monoclinic Sc₃InAlN₅ [Cm], (100) in-plane biaxial strain of +2.4% / GGA-PBE / mean electron mass: 0.51 m_e
HfZrN2 [P4/mmm], +2.4% biaxial strain in the (001) plane / LAK / density of states within about 0.2 eV of the Fermi level: 0.309 states/eV per atom / mean Fermi velocity: 10.13 10⁵ m/s
tetragonal Ba₂HfZrO₆ [P4/mmm], +2.25% strain along the [001] axis, no transverse cell relaxation / GGA-PBE / energy relative to the unstrained cell: 6.504 meV/atom / uniaxial stress, positive in tension: 5.905 GPa
rhombohedral Pb₂Zn₅S₆Se [R3m] / GGA-PBE / density: 4.971 g/cm³ / mean distance to the nearest neighbour: 2.446 Å / lattice constant a: 3.932 Å / lattice constant c: 75.80 Å / mean distance from the Pb site to its 4 nearest neighbours: 2.885 Å
Pd3Cu [Cmmm] / WC (remark: doubtful) / mean Fermi velocity: 3.314 10⁵ m/s
rhombohedral Sr₂Hg₄CdIn [R-3m], uniaxial strain ε = -0.8% along [1-100] / vdW-DF-cx / density of states within about 0.2 eV of the Fermi level: 0.388 states/eV per atom / energy relative to the unstrained cell: 0.170 meV/atom / uniaxial stress, positive in tension: -0.372 GPa
ScTi3Al12 [P4mm] / GGA-PBE / volume: 16.2 Å³/atom
hexagonal CdSiSe₂ [P-6m2] / rev-vdW-DF2 / lattice constant a: 4.394 Å / lattice constant c: 12.56 Å / density: 4.718 g/cm³ / mean distance to the nearest neighbour: 2.532 Å / shortest distance from Cd to its first shell of neighbours: 2.730 Å / longest distance from Cd to its first shell of neighbours: 2.771 Å
Sr6Ru2ZnO12 [C2/m], +2.4% biaxial strain in the (001) plane, other dimensions held / PET-OMAD-S+D3(BJ) (machine-learned potential) / energy relative to the unstrained cell: 13.17 meV/atom / mean in-plane stress, positive in tension: 6.174 GPa
L12 TiPd3 [Pm-3m] / GGA-PBE / energy of formation: -0.64 eV/atom; vs experiment: TiPd3 (P63/mmc): formation enthalpy -260 kJ/mol (powder, direct synthesis calorimetry)
Cd2Hg2ZnTe5 [R3m], +0.75% biaxial strain in the (0001) plane / GGA-PBE / volume: 35.5 Å³/atom
orthorhombic TiPO₄ (titanium(III) phosphate) [Cmcm], (010) in-plane biaxial strain of -1% / PBE+U (remark: doubtful) / density of states within about 0.4 eV of the Fermi level: 0.109 states/eV per atom